{"formula": "CuInPt₂", "sg": "Cmmm, #65", "xc": "PET-MAD-S 1.6 (machine-learned potential)", "min. optical phonon freq. at Γ (imag. as negative) [cm-1]": 26.18}
{"formula": "Ba₂BrH₃", "sg": "P3̄m1, #164", "xc": "DFT-PBEsol", "volume per atom [Å³ per atom]": 20.7, "observed": "volume 21.56 Å³/atom (diffraction)"}
{"formula": "L12 Rh₃Sc", "xc": "BEEF-vdW", "formation energy from the elements [eV per atom]": -0.63, "observed": "formation enthalpy -206.8 kJ/mol, or -0.5358 eV/atom (powder, direct synthesis calorimetry)"}
{"formula": "Cd₂MgTe₄Zn", "sg": "Cm, #8", "xc": "SCAN", "m_h* (harmonic average over directions) [m₀]": 0.328}
{"formula": "GeSi₃", "sg": "P2/m, #10", "case": "(010) biaxial strain, ε = -1%", "xc": "hybrid DFT (HSE06)", "a-axis length [angstrom]": 6.327, "b lattice parameter [angstrom]": 3.892, "unit-cell parameter c [angstrom]": 6.629, "D_calc [g/cm^3]": 3.191, "mean distance to the closest neighbouring atom [angstrom]": 2.347, "min. Si–1NN distance [angstrom]": 2.316}
{"formula": "AsRbZn", "sg": "P6̄m2, #187", "xc": "PET-OMat-S (machine-learned potential)", "remark": "without LO-TO splitting", "ω_max(Γ) [cm-1]": 219}
{"formula": "ErPPt", "sg": "F4̄3m, #216", "xc": "PET-OMat-S (machine-learned potential)", "Voigt–Reuss–Hill shear modulus [GPa]": 25.40, "VRH Young's modulus [GPa]": 70.95, "elastic constant C11 [GPa]": 153.9, "elastic constant C12 [GPa]": 94.88, "elastic constant C44 [GPa]": 22.99, "Hill-averaged Poisson ratio": 0.397}
{"formula": "CNb₂Zn", "sg": "P6₃/mmc, #194", "xc": "r2SCAN+rVV10", "electronic DOS in a window of about ±0.2 eV centered on the Fermi energy [states/eV per atom]": 0.330}
{"formula": "C₂GeNb₄Si", "sg": "P6̄m2, #187", "xc": "DFT (r2SCAN)", "volume per atom [Å³ per atom]": 14.1}
{"formula": "SnCdS2", "sg": "C2", "xc": "DFT-PBEsol", "aggregate shear-wave velocity V_S [km/s]": 1.602, "θ_D from elastic constants [K]": 185.9}
{"formula": "NaHS", "sg": "I4/m", "xc": "DFT (r2SCAN)", "total (electronic + ionic) dielectric constant": 9.2}
{"formula": "AuBaZn₂", "sg": "R3̄m, #166", "xc": "PET-OMAD-S (machine-learned potential)", "formation energy from the elements [eV per atom]": -0.36}
{"formula": "Al₄GeO₈", "sg": "C2/m, #12", "case": "uniaxial [100] strain of +2%", "xc": "DFT (r2SCAN)", "ΔE vs. the undeformed cell [meV atom⁻¹]": 2.064, "σ_uniaxial (tensile > 0) [GPa]": 3.379}
{"formula": "ScHfTaO6", "sg": "P42nm", "case": "+1.5% uniaxial strain along [100]", "xc": "DFT (r2SCAN)", "total (electronic + ionic) dielectric constant": 31.2}
{"formula": "SSeZr", "sg": "P3m1, #156", "case": "(0001) biaxial strain, ε = +3%", "xc": "rev-vdW-DF2", "volume per atom [Å³ per atom]": 25.0}
{"formula": "K2AlTlTe4", "sg": "I-42m", "xc": "hybrid DFT (HSE06)", "calculated E_g^dir [eV]": 1.573}
{"formula": "Cu₂RbS₄V", "sg": "Ama2, #40", "case": "+4.5% shear, axes [100] and [010]", "xc": "DFT (r2SCAN)", "ΔE vs. the undeformed cell [meV atom⁻¹]": 0.786, "stress in shear [GPa]": 0.248}
{"formula": "Se₂Zr", "sg": "R3̄m, #166", "case": "pressure: 2 GPa", "xc": "DFT-PBEsol", "calculated electronic band gap [eV]": 0.00, "observed": "Se2Zr (P-3m1) at ambient pressure: band gap 1.12 eV (single crystal, optical absorption)"}
{"formula": "Al₃N₄Sc", "sg": "R3m, #160", "xc": "r2SCAN+D3(BJ)-ATM", "volume per atom [Å³ per atom]": 11.3}
{"formula": "tetragonal LaO₄V", "sg": "I4₁/amd, #141", "xc": "DFT-PBEsol", "remark": "without LO-TO splitting", "ω_max(Γ) [cm-1]": 869, "observed": "LaO4V (P21/c): highest zone-centre phonon 882 cm⁻¹ (single crystal, polarized Raman)"}
{"formula": "HfTeSe", "sg": "C2/m", "case": "-0.75% biaxial strain in the (100) plane", "xc": "DFT (r2SCAN)", "electronic DOS in a window of about ±0.2 eV centered on the Fermi energy [states/eV per atom]": 0.065}
{"formula": "CdHg₂Se₃TeZn", "sg": "Cm, #8", "xc": "WC", "ΔH_mix relative to CdZn₃Se₃Te (Cm) and CdHg₃Se₃Te (Cm) [meV atom⁻¹]": 10.31}
{"formula": "AgO₄Ru", "sg": "I4̄, #82", "xc": "DFT-PBEsol", "min. optical phonon freq. at Γ (imag. as negative) [cm-1]": 72.52}
{"formula": "Cl₆MgScTl", "sg": "P312, #149", "xc": "DFT (LDA)", "remark": "doubtful", "average electron effective mass [m₀]": 1.87}